| Compound | Symmetry | System | Theory | Remark | Result | measured |
|---|---|---|---|---|---|---|
| SnSbAs2 | R3m | Al substituting for Sn, 1 in 7 | r2SCAN+rVV10 | - | density of states N(E) averaged over approximately E_F ± 0.4 eV 0.362 states/eV per atom | - |
| Sc2SbBi | R-3m | neutral Sc vacancy, 28-atom cell | DFT-PBEsol | - | density of states N(E) averaged over approximately E_F ± 0.4 eV 0.350 states/eV per atom | - |
| tetragonal La2Ni4AlP3 | P-4m2 | Zn_Al, substitution level 1/4 | r2SCAN+rVV10+SOC | - | density of states N(E) averaged over approximately E_F ± 0.4 eV 0.544 states/eV per atom | - |
| tetragonal Ba4As | I4/m | Eu_Ba, substitution level 1/20 | HISS | - | density of states N(E) averaged over approximately E_F ± 0.4 eV 0.728 states/eV per atom; spin polarization near the Fermi level 1.54 %; net spin magnetic moment per cell 6.481 μ_B; largest atomic spin magnetic moment 7.040 μ_B | - |
| tetragonal Co2B | I4/mcm | - | DFT-r2SCAN | - | density of states N(E) averaged over approximately E_F ± 0.4 eV 0.646 states/eV per atom; spin polarization near the Fermi level -60.12 %; largest atomic spin magnetic moment 1.451 μ_B | ordered moment 0.8 μB (tetragonal CuAl2-type, for Co) |
| Zr3NbSi4C8 | Pm | neutral Si vacancy (site 4 of 4), 32-atom cell | r2SCAN+SOC | doubtful: the average over energy may be far from the value at the Fermi level itself, and can even change the other way | density of states N(E) averaged over approximately E_F ± 0.4 eV 0.178 states/eV per atom | - |
| Mg7Sb | P-6m2 | Cd substituting for Mg (site 2 of 3), 1 in 42 | rSCAN | - | density of states N(E) averaged over approximately E_F ± 0.4 eV 0.347 states/eV per atom | - |
| trigonal Fe3Co5Pd2 | P3m1 | Cu_Fe (site 2 of 3), x_Cu = 16.7% | rev-vdW-DF2 | - | density of states N(E) averaged over approximately E_F ± 0.4 eV 1.265 states/eV per atom; spin polarization near the Fermi level -42.36 %; net spin magnetic moment per cell 30 μ_B; largest atomic spin magnetic moment 2.597 μ_B | - |
| hexagonal Hf3Ti2In3 | P63/mcm | neutral Ne_i, 32 atoms per supercell | MS-PBEl | - | density of states N(E) averaged over approximately E_F ± 0.4 eV 1.015 states/eV per atom | - |
| Ti4Ga5Sn | P4/m | - | r2SCAN+SOC | - | density of states N(E) averaged over approximately E_F ± 0.4 eV 0.482 states/eV per atom | - |
| Ba4Ag3Cu | Pmm2 | neutral Ba vacancy (next to 5 Ag and 2 Cu), 32-atom cell | DFT-PBEsol | - | density of states N(E) averaged over approximately E_F ± 0.4 eV 0.726 states/eV per atom | - |
| Sn3GeSi10 | Cm | neutral Ge-on-Si antisite (site 2 of 10), 42-atom cell | r2SCAN+SOC | - | density of states N(E) averaged over approximately E_F ± 0.4 eV 0.083 states/eV per atom | - |
| Y2SiS | I41/amd | Cl substituting for S, 6.25% Cl | DFT (LDA) | - | density of states N(E) averaged over approximately E_F ± 0.4 eV 0.246 states/eV per atom | - |
| tetragonal HfCuAl5 | P4/mmm | Mn_Cu, substitution level 1/4 | r2SCAN+rVV10 | - | density of states N(E) averaged over approximately E_F ± 0.4 eV 0.331 states/eV per atom | - |
| tetragonal RuCoCu2 | P4/mmm | - | DFT-HSE06 | - | density of states N(E) averaged over approximately E_F ± 0.4 eV 0.469 states/eV per atom; spin polarization near the Fermi level 3.56 %; largest atomic spin magnetic moment 2.174 μ_B | - |
| hexagonal Mg3Y3Au2Ga | P-62m | neutral Au_Y, 27 atoms per supercell | rev-vdW-DF2 | - | density of states N(E) averaged over approximately E_F ± 0.4 eV 0.606 states/eV per atom | - |
| tetragonal SrLaSi4 | I-4m2 | neutral Sr_i, 30 atoms per supercell | vdW-DF3-opt2 | - | density of states N(E) averaged over approximately E_F ± 0.4 eV 0.395 states/eV per atom | - |
| Cu3AsSe4 | I-42m | Cd substituting for Cu (site 1 of 2), 6.67% Cd | HSEsol | doubtful: the average over energy may be far from the value at the Fermi level itself, and can even change the other way | density of states N(E) averaged over approximately E_F ± 0.4 eV 0.149 states/eV per atom | - |
| trigonal Hf2TiV2S10 | P-3m1 | - | DFT-HSE06 | - | density of states N(E) averaged over approximately E_F ± 0.4 eV 0.044 states/eV per atom; spin polarization near the Fermi level 45.69 %; largest atomic spin magnetic moment 1.164 μ_B | - |
| trigonal PtSbSe | P3m1 | As_Sb, substitution level 1/9 | DFT-PBEsol | - | density of states N(E) averaged over approximately E_F ± 0.4 eV 0.442 states/eV per atom | - |
| WMn2 | P63/mmc | Mg substituting for Mn (site 1 of 2), 1 in 24 | DFT-HSE06 | doubtful: the cells may differ in a second way, such as a distortion that only some of them made, so their differences needn't come from the stated change | density of states N(E) averaged over approximately E_F ± 0.4 eV 0.784 states/eV per atom | - |
| orthorhombic Ca2IrO4 | Cmmm | - | DFT-HSE06 | - | density of states N(E) averaged over approximately E_F ± 0.4 eV 0.272 states/eV per atom | - |
| triclinic Zr4Ti3N7 | P-1 | - | rMS-RPBEl | - | density of states N(E) averaged over approximately E_F ± 0.4 eV 0.375 states/eV per atom | - |
| rhombohedral CaPd2NiGa4 | R-3m | Cu_Pd, substitution level 1/8 | r2SCAN+rVV10 | - | density of states N(E) averaged over approximately E_F ± 0.4 eV 0.364 states/eV per atom | - |